Calculated properties

With r²SCAN, we obtain for δ-Ni₅Ga₃ a bulk modulus of 188 GPa.
With r2SCAN+rVV10, we obtain for Ag₂HgSiSeS₃ [Cm, monoclinic] a bulk modulus of 52 GPa.
With r²SCAN, we obtain for Mn3MoS6 [P-1] a bulk modulus of 64 GPa.
With r²SCAN, we obtain for Ba₃Lu₂O₆ (barium lutetium oxide) [Cmce, orthorhombic] a bulk modulus of 95 GPa.
With r²SCAN, we obtain for Ga₇Al₂₄RuN₃₂ (gallium aluminum ruthenium nitride) [Cm, monoclinic] a bulk modulus of 206 GPa.
Calculations on K₂Cu₂Te₅ (potassium copper telluride) [Cmcm, orthorhombic] with r²SCAN yield a bulk modulus of 25 GPa.
With r²SCAN, we obtain for CuHg2BS4 [Pmn21] a bulk modulus of 76 GPa.
With r²SCAN, we obtain for SrTeO₄ [Pbcn, orthorhombic] a bulk modulus of 83 GPa.
Calculations on Ca₂GaPbN (calcium gallium lead nitride) [P2₁/m, monoclinic] with r²SCAN yield a bulk modulus of 55 GPa.
Calculations on Sr₂MoO₅ (strontium molybdenum oxide) [Pnma, orthorhombic] with r2SCAN+rVV10 yield a bulk modulus of 106 GPa.
With r2SCAN+rVV10, we obtain for MgCdZn2Se4 [I-4] a bulk modulus of 59 GPa.
With r2SCAN+rVV10, we obtain for 2H delafossite CuAlO₂ a bulk modulus of 192 GPa. As measured, CuAlO2 (R-3m) has a bulk modulus of 200 GPa (high-pressure X-ray diffraction).
With r²SCAN, we obtain for CaNi4O8 [R-3m] a bulk modulus of 108 GPa.
Calculations on Sc₅As₄Te [Immm, orthorhombic] with r²SCAN yield a bulk modulus of 86 GPa.
With r2SCAN+rVV10, we obtain for AgHg₂AlSe₄ (silver mercury aluminum selenide) [I4̄, tetragonal] a bulk modulus of 57 GPa.
With r²SCAN, we obtain for ZnScGaO₄ (zinc scandium gallium oxide) [P2₁/m, monoclinic] a bulk modulus of 157 GPa.
With r2SCAN+rVV10, we obtain for HgZn₂Te₃ (mercury zinc telluride) [Cc, monoclinic] a bulk modulus of 49 GPa.
With r²SCAN, we obtain for La₂Zn₁₂Al₅ intermetallic [R3̄m, rhombohedral] a bulk modulus of 84 GPa.
With r²SCAN, we obtain for NdCu4Al8 [I4/mmm] a bulk modulus of 111 GPa.
With r²SCAN, we obtain for Bi₈CuAl₇(BO₃)₁₆ [P1, triclinic] a bulk modulus of 28 GPa.
With r2SCAN+rVV10, we obtain for Cu2TeCl2 [P-1] a bulk modulus of 32 GPa.
Calculations on LaMgPdSi₂ (lanthanum magnesium palladium silicide) [I4̄m2, tetragonal] with r2SCAN+rVV10 yield a bulk modulus of 101 GPa.
With r²SCAN, we obtain for V₃Cu₂ intermetallic [I4/mmm, tetragonal] a bulk modulus of 154 GPa.
With r²SCAN, we obtain for CaLaCoNbO₆ [Pc, monoclinic] a bulk modulus of 159 GPa.